DFT results

CoPdO₂ delafossite, +1.5% uniaxial strain along [1-100] / HSE06 / computed band gap 0.00 eV; vs experiment: unstrained CoPdO2 (delafossite, R-3m): band gap 0 eV (metallic, no gap)
beta-cristobalite-type germanium dioxide (#122) / WC / computed band gap 3.73 eV; vs experiment: GeO2 (rutile, P42/mnm): band gap 4.6 eV
Ta4Pt (Fmmm) / r2SCAN / density of electronic states g(E) within roughly 0.2 eV on either side of the Fermi level 1.008 states/eV per atom
ZnBa₂Ge (#225) / PBEsol / formation enthalpy -0.35 eV per atom
GaGeSb (#164) / r2SCAN / formation enthalpy -0.07 eV per atom
MoTiSi₄C₆ (#25) / PBEsol / mean atomic volume 11.1 A^3/atom
Hg₂CdMgTe₄ (#121) / r2SCAN / CBM effective mass 0.07 m₀
HfPt4 (I4/m), on the lattice of VPt4 / MS0 / density of electronic states g(E) within roughly 0.2 eV on either side of the Fermi level 0.942 states/eV per atom
BSiSbN₄ (#146) / r²SCAN+rVV10 / CBM effective mass 0.61 m₀
CuRbCs₄O₂S (#123) / r²SCAN+D4 (remark: doubtful) / hole effective mass (harmonic mean over directions) 2.385 m₀
TiFeO3 (Amm2) / CHGNet 0.3.0 (machine-learned potential) / lowest ω_opt(Γ) (< 0 if imaginary) -63.89 cm^-1
InAg₂ (#63) / PBEsol / λep 0.296 / electron MFP at 300 K 17.93 nm
SnC₂N₂Te₂ (#2) / rVV10 (remark: without LO-TO splitting) / ω_max(Γ) 2070 cm^-1
Mn₂LaSi₂ (#139) / HISS (remark: doubtful) / mean atomic volume 19.8 A^3/atom; vs experiment: volume 18.03 Å³/atom (diffraction)
platinum ditelluride (#164) / r2SCAN / mean atomic volume 26.1 A^3/atom; vs experiment: volume 24.43 Å³/atom (diffraction)
half-Heusler TiPtGe (F-43m), +1% uniaxial strain along [001] / r2SCAN / lowest ω_opt(Γ) (< 0 if imaginary) 194.6 cm^-1
SiCl₃ (#148), at 4 GPa / optPBE-vdW / lowest ω_opt(Γ) (< 0 if imaginary) 54.93 cm^-1
MgMo4AlC2 (P-6m2) / r²SCAN+SOC / mean atomic volume 13.8 A^3/atom
L12 Pd₃Fe, at 5 GPa / r2SCAN / unit-cell parameter a 3.828 Å / ρ_calc 11.10 g cm⁻³ / average distance from each atom to its closest neighbor 2.707 Å / shortest Pd nearest-neighbour distance 2.707 Å / largest Pd–ligand distance in the first coordination shell 2.707 Å / (V − V0)/V0 -2.483 %; vs experiment: Pd3Fe (AuCu3 type, Pm-3m): a = 3.852 Å (296 K, ordered, about 12% Pd on Fe sites, neutron powder diffraction)
Ti2Nb2N3 (C2/m) / WC (remark: doubtful: it includes the strain energy of another functional's geometry) / formation enthalpy -1.48 eV per atom
Sr2MnWO6 (I4/m) / r2SCAN (remark: not the ground state) / magnetic moment per atom 0.50 Bohr magnetons per atom
AuKNaP (#40) / PBEsol (remark: without LO-TO splitting) / ω_max(Γ) 333 cm^-1
L21 InCu₂Sc, +2% biaxial strain in the (001) plane / PBEsol / lowest ω_opt(Γ) (< 0 if imaginary) 110.2 cm^-1
PtPdH₆ (#148) / WC / mean atomic volume 7.9 A^3/atom
Ru₄Nb₅Hf₃ (#139) / SevenNet-l3i5 (machine-learned potential) / lowest ω_opt(Γ) (< 0 if imaginary) -34.86 cm^-1
VZr₂Si₂ (#127), on the lattice of Nb2VSi2 / MS-PBEl / density of electronic states g(E) within roughly 0.2 eV on either side of the Fermi level 0.481 states/eV per atom
Sn₂CdPbSe₄ (#10) / r2SCAN (remark: without LO-TO splitting) / ω_max(Γ) 154 cm^-1
InIr₅ (#189), on the lattice of Pt5In / r2SCAN / basal-plane ρe-ph at 300 K 50.07 μΩ cm / phonon-limited electrical resistivity ρc at 300 K 25.63 μΩ cm / λep 0.433 / electron MFP at 300 K 3.646 nm
SiH3Cl (Pmn21) / HSE06+BSE / Eb^exc of the direct-exciton ground state 1.761 eV / E_opt (first bright exciton) 4.923 eV / BSE refractive index at 589 nm 1.736
Ag₂CaSiSe₃S (#1) / TM (remark: doubtful: it relaxed to a cell whose proportions differ from the given one's by over 8%) / formation enthalpy -0.72 eV per atom
Al₂B₄N₅P (#146) / r2SCAN (remark: without LO-TO splitting) / ω_max(Γ) 1198 cm^-1
zinc diphosphide (#33) / SCAN+rVV10 / formation enthalpy -0.29 eV per atom; vs experiment: ZnP2 (phase not stated): formation enthalpy -24.3 kcal/mol (298 K)